Computed values

CdHgS7Zn5 [R3m, #160] was studied in HSE06, where its calculated energy band gap equals 1.96 eV.
Cs4SnPb3Sb4 [P3m1] was studied in r2SCAN, where its mean atomic volume equals 43.0 Å^3/atom.
Within PBEsol, ordered HgSe0.625Te0.375 [P3m1, #156] is found to have a Voigt–Reuss–Hill shear modulus of 13.35 GPa, a VRH-averaged elastic modulus E of 36.55 GPa, an elastic constant C11 of 65.28 GPa, an elastic constant C12 of 40.89 GPa, an elastic constant C13 of 32.68 GPa and an elastic constant C33 of 76.55 GPa.
Within r2SCAN, Ba2BiNbO6 [R-3, #148] is found to have a mean atomic volume of 15.8 Å^3/atom.
CuHfZr2 [P4/mmm, #123] (on the lattice of HfZr2Ag) was studied in LDA, where its calculated energy band gap equals 0.00 eV.
Cr2Zr [Fd-3m, #227] (on the lattice of NbCr2) was studied in LAK, where its density of states within about 0.2 eV of the Fermi energy equals 0.572 states/eV per atom and its maximum local spin moment equals 0.000 Bohr magnetons.
BSe [R-3m] was studied in HSE06, where its calculated direct band gap equals 3.936 eV.
Within r2SCAN, CsGaSe2 [C2/c, #15] (at 2 GPa) is found to have an ε_s of 7.3.
Within r2SCAN, CdHgSeTe [Pm, #6] (-0.8% uniaxial strain along [001]) is found to have a unit cell dimension a of 6.372 angstrom, a cell length b of 4.512 angstrom, a c lattice constant of 8.941 angstrom, a density of 6.713 g/cm³, a ⟨d_NN⟩ of 2.716 angstrom and a smallest first-neighbour distance of selenium of 2.672 angstrom.
Within LDA, NiSiTa [P-6m2, #187] is found to have a mean atomic volume of 13.0 Å^3/atom.
Within HSE06, AuInSTe [I2_12_12_1, #24] is found to have a calculated direct band gap of 0.198 eV.
In experiments on CoNi3 (alloy, Fm-3m), the ordered moment is 1.9 μB (for Co, neutron diffuse scattering). Within HSE06, CoNi3 [P4/mmm, #123] is found to have a density of states within about 0.4 eV of the Fermi energy of 0.440 states/eV per atom, a spin polarisation in the vicinity of the Fermi level of -53.89 % and a maximum local spin moment of 2.169 Bohr magnetons.
Within r2SCAN, MgMoZn2 [P4/mmm, #123] is found to have a mean atomic volume of 15.5 Å^3/atom.
Within MS-PBEl, In4N2PAs [Pm] (+6.75% shear strain between [010] and [001]) is found to have a density of states within about 0.2 eV of the Fermi energy of 0.124 states/eV per atom.
Within r2SCANh, Cu2Ga2Se5Zn [Cm, #8] is found to have a calculated direct band gap of 0.907 eV.
In the lab, AlNSc3 (Pm-3m) shows a resistivity of 41.2 μΩ cm (single crystal, film, 295 K). AlNSc3 [P6_3/mmc, #194] was studied in PBEsol (remark: doubtful), where its electron-phonon resistivity at 300 K equals 52.2 μΩ cm.